rock-salt HoTe (Fm-3m): theory against experiment

### Volume
| source | value | notes |
|---|---|---|
| expt. | 28.23 Å³/atom | diffraction |
| expt. | 27.67 Å³/atom | diffraction |
| r²SCAN | 28.48 Å³/atom | calculated |
| r²SCAN+rVV10 | 28.07 Å³/atom | calculated |